Crystal	Symmetry	System	Theory	Atomic volume [Å³ per atom]	measured
3C-silicon carbide	-	-1.5% biaxial strain in the (110) plane	GFN1-xTB (tight binding)	11	unstrained SiC (F-43m): volume 10.35 Å³/atom (diffraction)
trigonal CdZn5S5Se	P3m1, no. 156	-2% biaxial strain in the (11-20) plane	PBE+D3	20	-
rhombohedral IrFe	R-3m, no. 166	-	GGA-PBE	13	-
trigonal Sn3Ge4C	P3m1, no. 156	-0.75% biaxial strain in the (10-10) plane	GGA-PBE	25	-
monoclinic InGaSb2	Cm, no. 8	Cm order	r²SCAN	32	-
cubic Ti4CN3	Pm-3m, no. 221	at 7.5 GPa	GGA-PBEsol	9	-
tetragonal NaSnO3	P4mm, no. 99	-	GGA-PBEsol	15	-
cubic ruthenium diselenide (RuSe2)	Pa-3, no. 205	-	GGA-PBE	19	volume 17.41 Å³/atom (diffraction)
cubic ZnAg6Cl8	Fm-3m, no. 225	-	PET-OMat-S (machine-learned potential)	23	-
monoclinic BaSeS	Cc, no. 9	-	GGA-PBE	32	-
NiAs-type NiTe	P63/mmc	-	GGA-PBE	19	volume 18.45 Å³/atom (diffraction)
orthorhombic scandium monogermanide (ScGe)	Cmcm, no. 63	-	GGA-PBE	19	-
monoclinic NiAl4	C2/m, no. 12	at 10 GPa	rev-vdW-DF2	14	-
trigonal CdZnTe2	P3m1, no. 156	-1.6% biaxial strain in the (0001) plane	bond-order (force field)	30	-
cubic Mo6GaAs	Pm-3, no. 200	-2% biaxial strain in the (001) plane	GGA-PBE	15	-
Li2Pt7Pd7	C2	-	PET-OMat-S (machine-learned potential)	15	-